Simulation summary

HSE06 run on Al2InP3 (C2/m), at 1.5 GPa finished: calculated direct band gap = 1.290 eV
r²SCAN run on Li3RbS2 (C2/m), +2.25% biaxial strain in the (100) plane, other dimensions held finished: calculated direct band gap = 3.633 eV
sX-LDA run on AgK2Cs3Sb2 (R-3m), -1.2% biaxial strain in the (10-10) plane finished: calculated direct band gap = 1.422 eV
HSE06 run on Pb4Sb6S13 (P1), at 0.5 GPa finished: calculated direct band gap = 1.568 eV
GW (G₀W₀@HSE06) run on BaCaSn2O6 (P4/mmm) finished: calculated direct band gap = 3.798 eV
r²SCAN run on Al2B3P4As (R3m) finished: calculated direct band gap = 1.686 eV
r²SCAN run on alpha-elemental boron (R-3m), -1.6% uniaxial strain along [11-20] finished: calculated direct band gap = 1.907 eV [expt.: B (amorphous): smallest direct gap = 2.08 eV (298 K, onset of direct absorption, tentative assignment, 0.37 um film, optical absorption)]
PBE0 run on Mg2SnS3 (P3m1) finished: calculated direct band gap = 2.550 eV
PBEsol+SOC run on AlScLa2O6 (P-6m2) finished: calculated direct band gap = 1.538 eV
HSE06 run on CuGaCl3Br (P1) finished: calculated direct band gap = 3.755 eV
HSE12s run on CdPb3Se4 (P4/mmm) finished: calculated direct band gap = 0.653 eV
evGW0@r2SCAN run on NbCsI5Cl (P1) finished: calculated direct band gap = 1.962 eV
HSE06 run on barium metatitanate (Amm2) finished: calculated direct band gap = 3.808 eV [expt.: BaTiO3 (P4mm): smallest direct gap = 3.05 eV (298 K, optical absorption)]
PBE0 run on boron nitride (F-43m), +2% biaxial strain in the (111) plane finished: calculated direct band gap = 10.85 eV [expt.: BN (hexagonal (h-BN), P63/mmc): smallest direct gap = 6.45 eV (film, doped, 300 K, photocurrent excitation spectroscopy)]
r²SCAN run on Be2ZnS2Se (Cmc21) finished: calculated direct band gap = 3.952 eV
GGA-PBEsol run on AlIn4P4As (I-4m2) finished: calculated direct band gap = 0.697 eV
HSE06 run on C5H8F4N2O (C2/c) finished: calculated direct band gap = 6.412 eV
B3LYP run on Ge4RuP4 (P1), -0.75% uniaxial strain along [100] finished: calculated direct band gap = 2.560 eV
r2SCAN+D3(BJ) run on copper(I) arsenide (Pm-3m) finished: calculated direct band gap = 0.853 eV
r²SCAN run on Pb3Mg2Se3S2 (Imm2), -1.5% uniaxial strain along [100] finished: calculated direct band gap = 1.162 eV
LDA run on BeMgSi2P4 (I-4) finished: calculated direct band gap = 1.185 eV
GW (G₀W₀@PBE) run on PtZnLa2O6 (R-3) finished: calculated direct band gap = 3.180 eV
AM05 run on MgAsF5 (Immm) finished: calculated direct band gap = 2.734 eV
PBE0 run on In3AlP2Sb2 (Amm2), -1% uniaxial strain along [100] finished: calculated direct band gap = 1.344 eV
HSE06 run on In3Cs (I-4m2), -0.5% uniaxial strain along [001] finished: calculated direct band gap = 0.410 eV, energy relative to the unstrained structure = 0.176 meV/atom, uniaxial stress (tension positive) = -0.270 GPa
B3LYP run on CaOF (C2/m), +3.6% biaxial strain in the (001) plane finished: calculated direct band gap = 6.442 eV
HSE06 run on Ag5HCl4 (I4/mmm), on the lattice of Na5HCl4 finished: calculated direct band gap = 2.321 eV
LDA run on IrSeF (P3m1), on the lattice of IrSF finished: calculated direct band gap = 1.674 eV
GW (G₀W₀@HSE06) run on InBN2 (R3m) finished: calculated direct band gap = 2.310 eV
HSE06 run on Pb4Sn3SeTe6 (C2/m) finished: calculated direct band gap = 0.559 eV
GLLB-SC run on titanite-type CaGe2O5 (C2/c), at 8 GPa finished: calculated direct band gap = 5.760 eV
DD-RSH-CAM run on C4H12I6O4Ta2 (P-1), on the lattice of C4H12Br6O4Ta2 finished: calculated direct band gap = 3.059 eV